Crystal, Space group, System, Theory, Remark, Result, measured
Co2Sn3, P-4c2, ε_biax = -2% in the (001) plane, DFT-PBEsol, -, N(E) within ~0.4 eV of EF 0.743 states/eV per atom; average of the two in-plane principal stresses (tension taken as positive) -4.220 GPa, -
BaSF, C2/m, -, DFT-HSE06, -, computed energy gap 3.7 eV, band gap 2.7 eV (optical reflectance)
PbO2, Pnma, uniaxial strain ε = +1% along [010], DFT-PBEsol, -, computed energy gap 0.0 eV, "unstrained PbO2 (β, P42/mnm): optical gap 1.7 eV"
MgBeSnPbP4, Aem2, -, r2SCANh, doubtful: it includes the strain energy of another functional's geometry, energy difference ΔE with respect to the I-4 ordered configuration 24.19 meV/atom, -
RhNi7, Fm-3m, ε_biax = -0.8% in the (001) plane, PBEsol+SOC, -, N(E) within ~0.2 eV of EF 1.701 states/eV per atom; largest local magnetic moment (spin contribution) 0.761 Bohr magnetons; largest single-atom μ_orb (magnitude) 0.062 Bohr magnetons, -
TiTa4Fe5, P4/mmm, "+2.4% biaxial strain in the (001) plane, other dimensions held", DFT-PBEsol, -, average distance from each atom to its closest neighbor 2.643 Å; d_min(Fe–first shell) 2.629 Å; longest Fe bond length in the first coordination shell 3.077 Å, -
In3GaTeSe2S, P2/m, sheared by +0.75% between the [100] and [010] axes, HSE06+D3, -, average distance from each atom to its closest neighbor 2.568 Å; d_min(S–first shell) 2.425 Å; longest S bond length in the first coordination shell 2.578 Å, -
Sr5CaO6, C2/m, -, r2SCAN+D4, doubtful: it includes the strain energy of another functional's geometry, heat of formation -3.1 eV atom⁻¹, -
CuAl, P-6m2, -, RPA@r2SCAN, -, relative energy vs. the Cmcm polymorph 156.0 meV/atom, -
Pb2MgGeS4, Pmm2, -, DFT-r2SCAN, -, volume 23 Å3/atom, -
Hf3TaAu8, Immm, -, DFT-r2SCAN, -, volume 18 Å3/atom, -
Ag2MgS2, P21/c, -, DFT-PBEsol, -, volume 19 Å3/atom, -
RhGa2, P4/mmm, using the CoGa2 cell parameters, DFT-PBEsol, -, N(E) within ~0.2 eV of EF 0.394 states/eV per atom; mean magnitude of the group velocity on the Fermi surface 8.046 10⁵ m/s, -
Cu2RhCl6, R-3, -, rVV10, -, N(E) within ~0.2 eV of EF 1.022 states/eV per atom; spin polarization around the Fermi energy -49.17 %; largest local magnetic moment (spin contribution) 0.214 Bohr magnetons, -
La2PbI2, R-3m, "+1% (001) biaxial strain, out-of-plane dimension fixed", r2SCAN+rVV10, -, effective mass of electrons 0.40 m0, -
Au5Sn, R32, +1.5% biaxial strain in the (0001) plane, PET-OMat-S (machine-learned potential), -, E_strained − E_unstrained 1.915 meV/atom; average of the two in-plane principal stresses (tension taken as positive) 1.029 GPa, -